First-principles data

formula  space group  method  shear modulus [GPa]  Young's modulus [GPa]  lab value
V13In2  P4/mmm  r²SCAN  46  121  -
ScMoGe  Pnma  r²SCAN  85  213  -
InAl2P3  Cmc21  r²SCAN  44  113  -
K2Sn3O7  Pnma  r²SCAN  47  122  -
Ca3NF3  Pm-3m  r2SCAN+rVV10  58  142  -
NbNi5  F-43m  r²SCAN  112  289  -
Mo2AuN  R-3m  r²SCAN  64  176  -
Y2Pt  Pnma  r²SCAN  25  66  -
ScTaC  Imma  r²SCAN  73  186  -
MgAl2Te4  I-4  r2SCAN+rVV10  17  44  -
BaSrSc6Ti2Os6Sb2  Pmm2  r²SCAN  47  116  -
ScHfN2  R-3m  r²SCAN  186  444  -
Zr4N5H  Cm  GGA-PBEsol  123  306  -
Sr4Bi3F17  R-3  r2SCAN+rVV10  37  97  -
Sc4CO3  I4/mmm  r²SCAN  137  331  -
BaW2O7  P-3  r2SCAN+rVV10  48  120  -
K5NaIn2NHS5  P1  r²SCAN  10  25  -
NaLa2Th2Os  P-3m1  GGA-PBEsol  13  34  -
NiRh3O8  Fmmm  r²SCAN  92  244  -
Gd5Pb3  P63/mcm  r²SCAN  34  85  -
Ge5O8  P21/c  r²SCAN  52  119  -
CuFeS2  I-42d  r²SCAN  27  73  shear modulus = 26.94 GPa (tetragonal chalcopyrite, ceramic, 300 K, derived from ultrasonic sound velocities), Young's modulus = 69.9 GPa (tetragonal chalcopyrite, ceramic, 300 K, derived from ultrasonic sound velocities)
Gd2RuO6  P-3  r²SCAN  58  152  -
W9S17  C2/m  r2SCAN+rVV10  39  97  -